DFT results

Au2B [P63/mmc] by r2SCAN => ΔE_f 0.52 eV/atom
AuLuY2Zn2 [P-3m1] by r2SCAN-L => ΔE_f -0.52 eV/atom
Nb2BAs [P63/mmc] by r2SCAN => ΔE_f -0.80 eV/atom
In2Ni2SbSn [P-4m2] by r2SCAN => ΔE_f -0.17 eV/atom
K3Sc3Se5Te [Cm] by r2SCAN+D3(BJ)-ATM (remark: doubtful: it includes the strain energy of another functional's geometry) => ΔE_f -1.83 eV/atom
RbKMgO2 [I4mm] by RPA@r2SCAN => ΔE_f -1.57 eV/atom
Rh3Ti2W [P4/mmm] by r2SCAN+SOC (remark: doubtful: it includes the strain energy of another functional's geometry) => ΔE_f -0.53 eV/atom
Cu3Pt [R-3m] by PET-OMat-S (machine-learned potential) => ΔE_f -0.07 eV/atom [measured: Cu3Pt (Pm-3m): formation enthalpy -43.2 kJ/mol, or -0.112 eV per atom]
BaCaCu2Ag2 [P-3m1] by WC (remark: doubtful: it includes the strain energy of another functional's geometry) => ΔE_f -0.14 eV/atom
GaPd5 [P-62m] by PET-MAD-S 1.6 (machine-learned potential) => ΔE_f -0.32 eV/atom
Ag3CaGa2 [Cmmm] by HSE06 => ΔE_f -0.26 eV/atom
Au2AgZn [P4/mmm] by HSE06 => ΔE_f -0.17 eV/atom
GaN [P4_2/mnm] by RPA@r2SCAN => ΔE_f -0.58 eV/atom [measured: GaN (P63mc): formation enthalpy -160 kJ/mol, or -0.81 eV/atom (298 K, thermochemical tables)]
Sc3PdO [I4/mcm] by PBEsol => ΔE_f -1.66 eV/atom
O2Sb2Te [I4/mmm] by LDA => ΔE_f -1.06 eV/atom
Te2Zr3 [I4/mmm] by rev-vdW-DF2 (remark: doubtful: it includes the strain energy of another functional's geometry) => ΔE_f -0.71 eV/atom
AlW2 [P-3m1] by SevenNet-0 (machine-learned potential) => ΔE_f -0.12 eV/atom
LiMg2NS [P4/mmm] by RPA@r2SCAN => ΔE_f -1.19 eV/atom
Ga4PSb3 [P-43m] by rev-vdW-DF2 => ΔE_f -0.15 eV/atom
MgGa2SnN4 [Pmm2] by PET-MAD-S 1.6 (machine-learned potential) => ΔE_f -0.51 eV/atom
AlRu2Si [Fm-3m] by r2SCAN => ΔE_f -0.76 eV/atom
TiPtS4 [P-3m1] by r2SCAN+D3(BJ)-ATM => ΔE_f -1.05 eV/atom
Ca3In2Mg3 [P-62m] by HSE06 (remark: doubtful: it includes the strain energy of another functional's geometry) => ΔE_f -0.21 eV/atom
Sb2TeZn [R3m] by GAM (remark: doubtful: it includes the strain energy of another functional's geometry) => ΔE_f -0.05 eV/atom
SiTa [I4_1/amd] by RPA@r2SCAN => ΔE_f -0.14 eV/atom
ClSTl3 [C2/m] by rVV10 => ΔE_f -0.66 eV/atom
Al4Ga2GeLa4Sn [Imm2] by rMS-RPBEl (remark: doubtful: it includes the strain energy of another functional's geometry) => ΔE_f -0.66 eV/atom
Hg3Mg2Se5 [R3m] by PBEsol => ΔE_f -0.60 eV/atom
Mg2NiZn [P4/mmm] by RPA@r2SCAN => ΔE_f -0.10 eV/atom
F6ScV [Fm-3m] by OFR2 => ΔE_f -3.41 eV/atom
InN4Sc2Y [Pmmm] by PBEsol => ΔE_f -1.38 eV/atom
Ga5InSb6 [P3m1] by r2SCAN+SOC => ΔE_f -0.21 eV/atom